- Cl5 Na2 Sc1 [P4/mmm, #123]: HSE06+BSE binding energy of the first direct exciton 1.543 eV, photon energy of the first optically allowed exciton resonance 3.484 eV, refractive index at λ = 589 nm from the Bethe–Salpeter equation 1.810
- ceria (CeO2) [Fm-3m], +1.5% shear strain between [001] and [110]: HSE06+BSE (remark: doubtful) binding energy of the first direct exciton 0.422 eV, photon energy of the first optically allowed exciton resonance 3.230 eV, refractive index at λ = 589 nm from the Bethe–Salpeter equation 2.729; vs experimental value: unstrained CeO2 (cubic, Fm-3m): refractive index = 2.2 (at 5000 nm)
- O6 Sn1 Ti1 Zn2 [R3, #146]: HSE06+BSE binding energy of the first direct exciton 0.402 eV, photon energy of the first optically allowed exciton resonance 4.108 eV, refractive index at λ = 589 nm from the Bethe–Salpeter equation 2.292
- LuGe2TaO8 [I-4]: HSE06+BSE (remark: doubtful) binding energy of the first direct exciton 0.738 eV, photon energy of the first optically allowed exciton resonance 4.416 eV, refractive index at λ = 589 nm from the Bethe–Salpeter equation 2.193
- Ba2 F6 Zn1 [P3̄m1, #164], uniaxial strain ε = -0.75% along [0001]: HSE06+BSE binding energy of the first direct exciton 1.740 eV, refractive index at λ = 589 nm from the Bethe–Salpeter equation 1.657
- As1 F4 Rb1 [C2, #5]: HSE06+BSE binding energy of the first direct exciton 2.228 eV, photon energy of the first optically allowed exciton resonance 4.065 eV, refractive index at λ = 589 nm from the Bethe–Salpeter equation 1.606
- F1 H1 Lu2 O2 [R3m, #160]: HSE06+BSE (remark: doubtful) binding energy of the first direct exciton 0.693 eV, refractive index at λ = 589 nm from the Bethe–Salpeter equation 2.062
- Ca1 O6 Sb2 [C2/m, #12]: HSE06+BSE binding energy of the first direct exciton 0.632 eV, photon energy of the first optically allowed exciton resonance 3.068 eV, refractive index at λ = 589 nm from the Bethe–Salpeter equation 1.970
- Ge1 O8 Ti1 Zr2 [Imm2, #44]: HSE06+BSE binding energy of the first direct exciton 0.462 eV, refractive index at λ = 589 nm from the Bethe–Salpeter equation 2.286
- FrRb2TaO4 [I-42m]: HSE06+BSE binding energy of the first direct exciton 0.739 eV, refractive index at λ = 589 nm from the Bethe–Salpeter equation 1.784
- Cs1 H3 Na2 [Immm, #71]: HSE06+BSE binding energy of the first direct exciton 0.662 eV, photon energy of the first optically allowed exciton resonance 3.679 eV, refractive index at λ = 589 nm from the Bethe–Salpeter equation 2.069
- Cs1 Se1 Te1 Y1 [R3m, #160], keeping the CsAcTeSe lattice: HSE06+BSE binding energy of the first direct exciton 0.483 eV
- F6 Sb1 Tl1 [C2/m, #12], (001) in-plane biaxial strain of +1%: HSE06+BSE binding energy of the first direct exciton 2.446 eV, photon energy of the first optically allowed exciton resonance 3.546 eV, refractive index at λ = 589 nm from the Bethe–Salpeter equation 1.717
- Ba2 La1 Nb1 O6 [I4/m, #87], uniaxial strain ε = -1.6% along [100]: HSE06+BSE (remark: doubtful) binding energy of the first direct exciton 0.609 eV, photon energy of the first optically allowed exciton resonance 4.272 eV, refractive index at λ = 589 nm from the Bethe–Salpeter equation 2.234
- α-cristobalite SiO₂ [P4₁2₁2, #92]: HSE06+BSE binding energy of the first direct exciton 1.325 eV, refractive index at λ = 589 nm from the Bethe–Salpeter equation 1.547; vs experimental value: refractive index = 1.487 (low-cristobalite, at 589 nm, 298 K, synthetic, mean index, white light, immersion); SiO2 (α-quartz, P3121): exciton binding energy = 0.6 eV (single crystal, approximate, absorption edge minus first exciton peak)
- Ag1 Bi1 O8 W2 [I4̄, #82]: HSE06+BSE binding energy of the first direct exciton 0.499 eV, photon energy of the first optically allowed exciton resonance 3.473 eV, refractive index at λ = 589 nm from the Bethe–Salpeter equation 2.339
- O2 Sn1 [P6₃22, #182]: HSE06+BSE binding energy of the first direct exciton 1.141 eV, photon energy of the first optically allowed exciton resonance 3.216 eV, refractive index at λ = 589 nm from the Bethe–Salpeter equation 1.809; vs experimental value: O2 Sn1 (P42/mnm): exciton binding = 0.03 eV (from the exciton spectra); O2 Sn1 (tetragonal, P42/mnm): refractive index = 1.996 (at 589 nm)
- Ac1 F6 Ga1 [R3̄m, #166], pressure: 16 GPa: HSE06+BSE binding energy of the first direct exciton 1.201 eV, refractive index at λ = 589 nm from the Bethe–Salpeter equation 1.654
- CH₂ClF [P2₁, #4], pressure: 1 GPa: HSE06+BSE binding energy of the first direct exciton 3.140 eV, photon energy of the first optically allowed exciton resonance 6.662 eV, refractive index at λ = 589 nm from the Bethe–Salpeter equation 1.629
- Cl1 F1 I1 La1 [R3m, #160], (0001) in-plane biaxial strain of -0.75%: HSE06+BSE (remark: doubtful) binding energy of the first direct exciton 0.875 eV, photon energy of the first optically allowed exciton resonance 3.269 eV, refractive index at λ = 589 nm from the Bethe–Salpeter equation 2.106
- O8 V2 Zn3 [P1̄, #2]: HSE06+BSE binding energy of the first direct exciton 1.204 eV, photon energy of the first optically allowed exciton resonance 3.295 eV, refractive index at λ = 589 nm from the Bethe–Salpeter equation 2.086
- BaSrAlNbO6 [F-43m]: HSE06+BSE binding energy of the first direct exciton 0.771 eV, refractive index at λ = 589 nm from the Bethe–Salpeter equation 2.236
- C1 La1 N2 O2 Y1 [P3m1, #156], pressure: 15 GPa: G0W0+BSE (remark: doubtful) binding energy of the first direct exciton 0.743 eV, refractive index at λ = 589 nm from the Bethe–Salpeter equation 2.138
- F8 Sn2 Zr1 [C2/m, #12]: HSE06+BSE binding energy of the first direct exciton 1.055 eV, photon energy of the first optically allowed exciton resonance 4.044 eV, refractive index at λ = 589 nm from the Bethe–Salpeter equation 1.881
- Ge1 O4 Ti1 [C222₁, #20], keeping the GeSiO₄ lattice: HSE06+BSE binding energy of the first direct exciton 1.673 eV, photon energy of the first optically allowed exciton resonance 4.485 eV, refractive index at λ = 589 nm from the Bethe–Salpeter equation 1.901
- O8 Si2 Ti1 Zr1 [I4̄m2, #119]: HSE06+BSE binding energy of the first direct exciton 0.618 eV, photon energy of the first optically allowed exciton resonance 3.809 eV, refractive index at λ = 589 nm from the Bethe–Salpeter equation 2.221
- ferroelectric LiNbO₃, +2.4% [0001] uniaxial strain, lateral dimensions fixed: G0W0+BSE binding energy of the first direct exciton 0.739 eV, photon energy of the first optically allowed exciton resonance 5.086 eV, refractive index at λ = 589 nm from the Bethe–Salpeter equation 2.265; vs experimental value: unstrained LiNbO3 (R3c): refractive index = 2.2 (at 1060 nm, 298 K)
- Hf1 Mo2 O8 [P3̄m1, #164], (0001) in-plane biaxial strain of -3.6%: HSE06+BSE binding energy of the first direct exciton 1.351 eV, photon energy of the first optically allowed exciton resonance 3.638 eV, refractive index at λ = 589 nm from the Bethe–Salpeter equation 2.044
- LaHBrI [R3m], at 1 GPa: HSE06+BSE (remark: doubtful) binding energy of the first direct exciton 0.441 eV, photon energy of the first optically allowed exciton resonance 3.978 eV, refractive index at λ = 589 nm from the Bethe–Salpeter equation 2.377
- SrWO4 [I41/a], on the lattice of BaWO4: HSE06+BSE binding energy of the first direct exciton 2.144 eV, photon energy of the first optically allowed exciton resonance 4.387 eV, refractive index at λ = 589 nm from the Bethe–Salpeter equation 1.883; vs experimental value: unstrained SrWO4 (scheelite, I41/a): refractive index = 1.8807 (single crystal, at 632.8 nm, along c, minimum deviation prism)
- O9 Sc4 Sr3 [R3̄m, #166]: HSE06+BSE binding energy of the first direct exciton 0.479 eV, refractive index at λ = 589 nm from the Bethe–Salpeter equation 2.120
- Cl2 I2 Mg1 Rb2 [I4/mmm, #139]: HSE06+BSE binding energy of the first direct exciton 0.814 eV, photon energy of the first optically allowed exciton resonance 3.921 eV, refractive index at λ = 589 nm from the Bethe–Salpeter equation 1.888